{"compound": "sodium selenide", "space_group": "P63/mmc", "system": "in the Na2S lattice", "method": "PBEsol", "computed smallest direct gap [eV]": 1.420}
{"compound": "Mg1 S4 Se1 Zn4", "space_group": "R3m", "method": "PBEsol", "computed smallest direct gap [eV]": 1.597}
{"compound": "Au3 K1 S2", "space_group": "C2/m", "system": "uniaxially strained by +2.25% along [001]", "method": "r²SCAN", "computed smallest direct gap [eV]": 1.466}
{"compound": "NaAuClI", "space_group": "Pmm2", "method": "PBE+D3", "computed smallest direct gap [eV]": 1.238}
{"compound": "As2 Ge2 Te5", "space_group": "P-3m1", "system": "uniaxially strained by +1.5% along [11-20]", "method": "rev-vdW-DF2", "remark": "doubtful: the k-points may have missed a band edge, or a crossing of bands", "computed smallest direct gap [eV]": 0.382}
{"compound": "Pb1 S1 Se1 Zn1", "space_group": "P3m1", "method": "HSE06@PBE", "remark": "doubtful: the step to a band edge, which was taken from another method's bands, may not hold here", "computed smallest direct gap [eV]": 0.620}
{"compound": "cubic diamond (carbon)", "method": "PBEsol", "computed smallest direct gap [eV]": 5.562, "measured": "smallest direct gap 7.2 eV (diamond, 298 K)"}
{"compound": "cesium germanium iodide", "space_group": "P4/mbm", "system": "in the CsSnI3 lattice", "method": "PBE0@PBE", "computed smallest direct gap [eV]": 2.145, "measured": "unstrained CsGeI3 (R3m): band gap 1.63 eV"}
{"compound": "wurtzite boron nitride", "system": "biaxially strained by -1.6% in the (11-20) plane", "method": "GFN1-xTB (tight binding)", "computed smallest direct gap [eV]": 9.646, "measured": "BN (hexagonal layered, P63/mmc): smallest direct gap 6.36 eV (film, 300 K, photocurrent excitation spectroscopy)"}
{"compound": "3C-SiC", "space_group": "F-43m", "method": "HSE06@PBE", "computed smallest direct gap [eV]": 5.737, "measured": "smallest direct gap 6.0 eV (cubic, 300 K)"}
{"compound": "K2ClBr", "space_group": "R-3m", "system": "-0.5% biaxial strain in the (0001) plane", "method": "GW (G0W0 from PBE)", "computed smallest direct gap [eV]": 7.277}
{"compound": "InAsSTe2", "system": "sheet, on the lattice of InSbSTe2", "method": "PW91", "computed smallest direct gap [eV]": 0.571}
{"compound": "SrMg2Bi2", "space_group": "P-3m1", "system": "-2.4% uniaxial strain along [11-20]", "method": "PBE0@PBE", "computed smallest direct gap [eV]": 1.696}
{"compound": "Mg2 O3 Zn1", "space_group": "Immm", "system": "biaxially strained by -2.4% in the (010) plane", "method": "PBEsol", "computed smallest direct gap [eV]": 3.642}
{"compound": "orthorhombic magnesium germanium nitride", "space_group": "Pna21", "method": "PBE+D3", "computed smallest direct gap [eV]": 2.549, "measured": "MgGeN2 (Pna21): band gap 4.28 eV (film, optical transmittance)"}
{"compound": "Cd1 Te2 Zn1", "space_group": "P3m1", "system": "uniaxial ε_[1-100] = +1.6%, ε_⊥ = 0", "method": "HSE06@PBE", "computed smallest direct gap [eV]": 1.488}
{"compound": "sodium bromide", "space_group": "Fm-3m", "system": "in the AgBr lattice", "method": "LDA", "computed smallest direct gap [eV]": 4.084, "measured": "unstrained NaBr (NaCl structure, Fm-3m): band gap 7.5 eV"}
{"compound": "Sr3SeTe2", "space_group": "P-6m2", "system": "on the lattice of Ca3SeTe2", "method": "r²SCAN", "computed smallest direct gap [eV]": 2.640}
{"compound": "GeF4", "space_group": "I4/mmm", "system": "at 2 GPa", "method": "LDA", "computed smallest direct gap [eV]": 3.982}
{"compound": "A-type Y2O3", "space_group": "P-3m1", "method": "PBE", "computed smallest direct gap [eV]": 4.450, "measured": "Y2O3 (Ia-3): band gap 5.8 eV"}
{"compound": "calcium titanium silicate", "space_group": "C2/c", "system": "biaxially strained by +3% in the (100) plane", "method": "PBEsol", "computed smallest direct gap [eV]": 3.000}
{"compound": "lithium arsenide", "space_group": "Fm-3m", "method": "GW (G0W0 from PBE)", "computed smallest direct gap [eV]": 3.307}
{"compound": "Au2 Li7 N3", "space_group": "R-3m", "method": "HSE06", "computed smallest direct gap [eV]": 1.562}
{"compound": "B1 Cl2 K1 O3 Zn2", "space_group": "R32", "system": "biaxially strained by +0.8% in the (0001) plane", "method": "HSE06@PBE", "computed smallest direct gap [eV]": 6.072}
{"compound": "Mg1 O4 Zn3", "space_group": "Amm2", "system": "uniaxially strained by -1.6% along [010]", "method": "HSE06@PBE", "computed smallest direct gap [eV]": 2.982, "measured": "Mg0.25Zn0.75O (alloy, wurtzite, P63mc): band gap 3.8 eV (film, 300 K, optical absorption)"}
{"compound": "MgCdZnO3", "space_group": "Imm2", "system": "+3% uniaxial strain along [100]", "method": "AM05", "computed smallest direct gap [eV]": 0.804}
{"compound": "tetragonal rutile tin dioxide", "method": "PBE0@PBE", "computed smallest direct gap [eV]": 3.413, "measured": "band gap 3.5 eV (approximate)"}
{"compound": "lead hafnate", "space_group": "Pnma", "method": "AM05", "computed smallest direct gap [eV]": 2.644, "measured": "PbHfO3 (perovskite, Pbam): band gap 3.4 eV (optical measurement)"}
{"compound": "Al3 As4 Ga1", "space_group": "P-43m", "method": "LDA (VWN)", "computed smallest direct gap [eV]": 0.952, "measured": "Ga0.25Al0.75As (alloy, F-43m): smallest direct gap 2.42 eV (300 K, Schottky barrier photoresponse)"}
{"compound": "2H-tungsten ditelluride", "system": "biaxially strained by +0.75% in the (0001) plane", "method": "PBE0@PBE", "computed smallest direct gap [eV]": 2.087}
{"compound": "pyrochlore lanthanum dititanate", "space_group": "Fd-3m", "method": "r²SCAN", "computed smallest direct gap [eV]": 3.291, "measured": "La2Ti2O7 (layered perovskite, P21): band gap 4.05 eV (powder, UV-Vis diffuse reflectance)"}
{"compound": "Cs2 Li1 O4 V1", "space_group": "Cmc21", "system": "ε_biax = +2% in the (001) plane, all other strains zero", "method": "PBE+U", "computed smallest direct gap [eV]": 4.286}